Computed values

compound, symmetry, system, expt., theory, remark, result
N2 Nb1 Zr1, P4/mmm, -1% axial strain in the [001] direction, -, PBEsol, -, volume per atom 11.1 Å3/atom
cubic germanium telluride, Fm-3m, -, "GeTe (R3m): optical gap 0.8 eV (crystalline, approximate absorption edge, probably Burstein-shifted above the true gap)", PBE+SOC, -, theoretical energy band gap 0.21 eV
zirconium diselenide (ZrSe2), P-3m1, -, band gap 1.18 eV, PBEsol0, -, theoretical energy band gap 1.21 eV
manganese phosphide (MnP), P63/mmc, -, MnP (Pnma): volume 12.34 Å³/atom (diffraction), optB88-vdW, not the ground state; doubtful, volume per atom 13.0 Å3/atom
Hf1 S4 Zr1, -, "two-dimensional structure, biaxial in-plane strain ε = +2%", -, PBEsol, -, IP 6.48 eV
Cd1 Mg1 Te4 Zn2, P-4m2, -, -, MACE-MPA-0 (machine-learned potential), without LO-TO splitting, highest phonon wavenumber at q = 0 (without LO–TO splitting) 258 cm⁻¹
Nb1 O8 Ti3, C2/m, -1.2% axial strain in the [100] direction, -, MACE-MPA-0 (machine-learned potential), -, elastic strain energy 0.585 meV/atom; applied uniaxial stress (σ > 0 for tension) -1.381 GPa
Cd2SSe, P3m1, -, -, HSE06@PBE, -, theoretical energy band gap 1.51 eV